| compound | symmetry | system | functional | remark | result | lab value |
|---|---|---|---|---|---|---|
| K2Au2SnS4 | P-1 | - | BLYP | - | formation energy -0.81 eV atom⁻¹ | - |
| MAX-phase V2GeC | - | - | AM05 | - | magnetization M 0.00 μB/atom | - |
| CrC6O6 | Pnma | - | HSE06+D3 | D3 may have made this false | formation energy -0.69 eV atom⁻¹ | - |
| double perovskite lanthanum magnesium titanate | - | - | GGA-PBEsol | - | formation energy -3.35 eV atom⁻¹ | - |
| olivine-type Tm2ZnS4 | - | - | OFR2 | - | lattice constant a 13.215 Å; unit cell dimension b 7.690 Å; unit-cell parameter c 6.213 Å | a = 13.308, b = 7.769, c = 6.285 Å (diffraction, on the paper's own axes) |
| cubic barium zirconate | - | - | B3LYP | - | high-frequency dielectric constant ε∞ 4.21 | electronic permittivity 4 |
| wulfenite (lead molybdate) | I41/a | - | optB86b-vdW | - | lattice constant a 5.455 Å; unit-cell parameter c 12.103 Å | a = 5.421, c = 12.104 Å (scheelite type) |
| NaVSi2O6 | C2/c | - | revTPSS | - | μ_spin(V) 1.48 μB | - |
| silicon | - | using the r²SCAN-relaxed structure | PBEsol-1/2 | - | calculated VBM–CBM gap 1.23 eV | band gap 1.12 eV (diamond structure) |
| delafossite PdCrO2 | - | - | revPBE+D3 | in its own antiferromagnetic order | magnetization M 0.00 μB/atom | - |
| Heusler Pd2HfIn | - | - | LAK | - | magnetization M 0.00 μB/atom | - |
| tetragonal TlS | I4/mcm | - | r²SCAN+D4 | - | average volume per atom 27.3 Å³ per atom | volume 25.76 Å³/atom (diffraction) |
| rocksalt potassium iodide | - | - | B3LYP | - | Debye temperature 129 K | Debye temperature 132 K (rocksalt, calorimetric, low-temperature limit) |
| CdI2-type vanadium(II) chloride | - | - | r²SCAN+D3 | - | average volume per atom 21.1 Å³ per atom | - |
| Tl6SI4 | P4/mnc | - | HSE | - | lattice constant a 9.472 Å; unit-cell parameter c 9.932 Å | a = 9.176, c = 9.588 Å (293 K, diffraction) |
| zircon-type LuVO4 | I41/amd | on the r2SCAN structure | an optimally tuned hybrid with spin-orbit coupling | - | calculated VBM–CBM gap 5.11 eV | band gap 3.8 eV (single crystal) |
| defect chalcopyrite mercury indium selenide | - | structure from r2SCAN with the rVV10 vdW correction | CAM-B3LYP | - | calculated VBM–CBM gap 3.76 eV | band gap 1.45 eV |
| rocksalt calcium sulfide | - | - | GGA-PBE | without LO-TO splitting | highest-frequency Γ mode without LO–TO splitting 215 cm⁻¹ | highest zone-centre phonon 229 cm⁻¹ (single crystal, infrared reflection) |
| La4InSbS9 | P41212 | - | HSE06+D3 | - | average volume per atom 23.9 Å³ per atom | volume 24.90 Å³/atom (293 K, diffraction) |
| CePO4 | P21/c | - | HSEsol | - | calculated smallest valence-to-conduction band separation at the same k-point 4.47 eV | - |
| nickel tantalate | P42/mnm | - | GGA-PBE | - | average volume per atom 11.6 Å³ per atom | volume 11.33 Å³/atom (diffraction) |
| LuCo3B2 | P6/mmm | - | revPBE+D3 | - | μ_spin(Co) 0.00 μB | - |
| CaC2 | I4/mmm | - | vdW-DF-cx | - | calculated smallest valence-to-conduction band separation at the same k-point 2.26 eV | - |
| K3Ta2AsSe11 | Cc | - | HSE06, corrected for spin-orbit coupling | - | calculated VBM–CBM gap 2.02 eV | - |